Calculations on Mn2P2S3Se3 (Cm) with rev-vdW-DF2 yield a theoretical direct gap E_g,dir of 0.811 eV. Calculations on Ta2AsP (Imm2) (under biaxial strain of -0.5% in the (001) plane) with PBE yield a maximum first-shell P–neighbour separation r_max of 2.559 Å and an out-of-plane strain ε_⊥ for the (001) orientation of 0.492 %. Calculations on Ga3PAs2 (P3m1) (P3m1-type order, 17% pairs of dissimilar atoms) with LDA yield a relative energy vs. P63mc ordering of -0.036 meV atom⁻¹. With rSCAN, we obtain for GeSiN2 (R3m) a hole effective mass m_h* harmonically averaged over directions of 0.927 m_e. Calculations on O3-type potassium chromite with PBEsol (remark: not the ground state) yield a lowest Γ-point phonon frequency excluding acoustic modes (imaginary reported as negative) of 138.3 cm-1. With GFN1-xTB (tight binding), we obtain for MoWSe4 (Pmma) (under biaxial strain of +0.5% in the (001) plane) a theoretical E_g of 1.2 eV. In experiments on Mo0.5W0.5Se2 (monolayer, P63/mmc), the optical gap is 1.65 eV (monolayer, 12 K, photoluminescence). With PBE, we obtain for SnSi3C4 (P-43m) (-1% uniaxial strain parallel to [111]) a mean atomic volume of 12 A^3/atom. Calculations on Ni3Pt4Fe3Mn2 (Amm2) (+1.5% uniaxial strain parallel to [001]) with PBE yield a maximum first-shell Pt–neighbour separation r_max of 2.746 Å and a mean transverse strain ε_trans of -0.478 %. With PBE, we obtain for cadmium metasilicate (R-3c) (fixed MgSiO3 cell) a lowest Γ-point phonon frequency excluding acoustic modes (imaginary reported as negative) of 54.70 cm-1, an average electronic part of the relative permittivity of 4.108, a mean long-wavelength refractive index of 2.027 and an optical birefringence (extraordinary minus ordinary) of 0.004. As measured, unstrained CdSiO3 (orthorhombic) has a refractive index of 1.739 (at 589 nm, single value). Calculations on MgZnO2 (R-3m) (-1% uniaxial strain along [0001]) with PBEsol yield a cell length a of 3.010 Å, a unit cell dimension c of 29.05 Å, a calculated density of 5.319 g/cm³, a mean nearest-neighbour (NN) spacing of 2.110 Å, a shortest Mg–X distance (X in the first shell) of 2.095 Å and a maximum first-shell Mg–neighbour separation r_max of 2.113 Å. With PBE, we obtain for Sn3S2Se (C2/m) (ordered variant in C2/m) a relative energy vs. Immm ordering of -1.816 meV atom⁻¹. Calculations on Ru2BiKO6 (Imm2) (-4.5% uniaxial strain parallel to [001]) with SevenNet-l3i5 (machine-learned potential) yield a strain energy of 8.583 meV atom⁻¹ and a uniaxial tensile stress (negative in compression) of -5.200 GPa.